## InAlPAs (P3m1)
PET-MAD-S 1.6 (machine-learned potential) results
lattice thermal conductivity at 300 K, averaged over x, y and z: 35.00 W/mK
300 K lattice thermal conductivity (LTC) transverse to the c axis: 37.34 W/mK
c-axis κ_lat at 300 K: 30.32 W/mK
isotopically pure lattice thermal conductivity κ_pure at 300 K, averaged over x, y and z: 35.09 W/mK

## H₄PF (P4̄3m)
r²SCAN results
a: 3.742 angstrom
mass per unit volume: 1.711 g cm⁻³
⟨dNN⟩: 1.488 angstrom
average nearest-neighbor distance around P (CN = 4): 1.422 angstrom

## Na₂SiSeO₆ (R3), biaxial ε∥ = +0.75%, (112̄0) plane
GGA-PBEsol results
cell volume per atom: 11 Å³ per atom

## cubic BaMoO₃, uniaxial strain ∥ [001]: +1%
HSE results
cell volume per atom: 13 Å³ per atom

## magnesium metagermanate (MgGeO₃) (R32)
PET-OMat-S (machine-learned potential) results
bulk modulus B0: 169 GPa
measured: MgGeO3 (R-3): bulk modulus 180 GPa (single crystal, high-pressure single-crystal X-ray diffraction)

## Ca₂CdTeO₆ (R3)
HSE results
calculated energy gap: 3.7 eV
measured: Ca2CdTeO6 (P21/c): band gap 3.9 eV (powder, diffuse reflectance)

## CdInGaSe₂Te₂ (C2)
optB88-vdW results
calculated energy gap: 0.8 eV

## V₂Ir₃Mg (P4/mmm)
GGA-PBEsol results
N(E) within ~0.2 eV of EF: 0.930 states/eV per atom
Hill shear modulus: 108.7 GPa
Hill-averaged Young's modulus: 279.4 GPa
elastic stiffness constant C11: 399.5 GPa
elastic stiffness constant C12: 123.3 GPa
elastic stiffness constant C13: 158.6 GPa

## HgNi (Pm3̄m)
vdW-DF3-opt2 results
N(E) within ~0.2 eV of EF: 0.603 states/eV per atom
Fermi-surface average of vF: 5.571 10⁵ m/s

## CuAg₂ (Fmmm)
r²SCAN results
remark: doubtful: the cells may differ in a second way, such as a distortion that only some of them made, so their differences needn't come from the stated change
N(E) within ~0.4 eV of EF: 0.264 states/eV per atom
ω_max(Γ) of the simulation cell: 186.8 cm^-1

## V3Zn6Al2Ga (C2/m), at 4 GPa
HISS results
N(E) within ~0.4 eV of EF: 0.204 states/eV per atom

## Ba₄N₂HBr (R3̄m), biaxial ε∥ = -0.75%, (0001) plane
r²SCAN results
frequency of the lowest Γ-point optical mode (negative values denote imaginary frequencies): 25.54 cm^-1
average electronic part of the relative permittivity: 5.442
long-wavelength index of refraction (isotropic average): 2.333

## calcium disulphide (CaS₂) (C2/c)
r²SCAN results
mean distance between the S site and its first-shell neighbors: 2.118 angstrom

## V₂SSe₂Te (P3m1)
rVV10 results
cell volume per atom: 22 Å³ per atom

## Sr2SbSnP (P21/m)
GGA-PBEsol results
frequency of the lowest Γ-point optical mode (negative values denote imaginary frequencies): 43.49 cm^-1

## Ag₇Sn (Fm3̄m), biaxial ε∥ = +1.5%, (111) plane
GGA-PBEsol results
remark: without LO-TO splitting
highest optical phonon frequency at Γ: 171 cm^-1

## CdHg2ZnTe4 (P-4m2)
DFT-LDA results
frequency of the lowest Γ-point optical mode (negative values denote imaginary frequencies): 23.83 cm^-1

## BiSbSSe₂ (Cm)
SevenNet-0+D3(BJ) (machine-learned potential) results
bulk modulus B0: 41 GPa

## Sr₄SbAs (Cmcm)
r²SCAN+SOC results
cell volume per atom: 35 Å³ per atom

## SrCuO₆I (P312), uniaxial strain ∥ [11̄00]: -0.75%
r²SCAN results
remark: without LO-TO splitting
highest optical phonon frequency at Γ: 707 cm^-1

## HfMnFe6Al4 (C2/m)
GGA-PBEsol results
remark: doubtful: the cell and its end members may not have kept one structure
mixing enthalpy with respect to Cmmm MnFe₃Al₂ and Cmmm HfFe₃Al₂: 22.05 meV/atom

## ZnGaSbTe (R3m)
evGW0@r²SCAN results
calculated lowest direct band-gap energy E_dir: 1.554 eV

## KMgCuSe₂ (P2/c)
r²SCAN results
electron band mass: 0.37 m_0

## lithium hexafluorotitanate (Li₂TiF₆) (P3̄1m)
PET-MAD-S 1.6+D3(BJ) (machine-learned potential) results
cell volume per atom: 10 Å³ per atom
measured: Li2TiF6 (P42/mnm): volume 10.64 Å³/atom (diffraction)

## Lu₂Al₂GaN₅ (R3̄m), uniaxial strain ∥ [11̄00]: -3.6%
PET-OMAD-S (machine-learned potential) results
E(ε) − E(0): 17.80 meV/atom
uniaxial stress σ (positive in tension): -14.98 GPa

## CsAcOSe (R3m)
AM05 results
calculated energy gap: 1.8 eV

## WMo₃N₄ (Pmm2)
optB88-vdW results
remark: doubtful: it includes the strain energy of another functional's geometry
enthalpy of formation: -0.5 eV per atom

## Zr2InN (R3m)
r²SCAN results
N(E) within ~0.2 eV of EF: 0.424 states/eV per atom
Fermi-surface average of vF: 4.198 10⁵ m/s

## lanthanum orthotantalate (LaTaO₄) (I4₁/amd)
rMGGAC results
calculated energy gap: 5.3 eV

## RbCsPdC₂ (P3m1)
GGA-PBEsol results
frequency of the lowest Γ-point optical mode (negative values denote imaginary frequencies): 31.65 cm^-1
average electronic part of the relative permittivity: 5.309
long-wavelength index of refraction (isotropic average): 2.304

## Ba₂CuSe₃ (Immm)
optB88-vdW results
N(E) within ~0.2 eV of EF: 0.146 states/eV per atom

## TiTaGaC (P3̄m1)
optB88-vdW results
remark: doubtful: the cell isn't fully relaxed
cell volume per atom: 14 Å³ per atom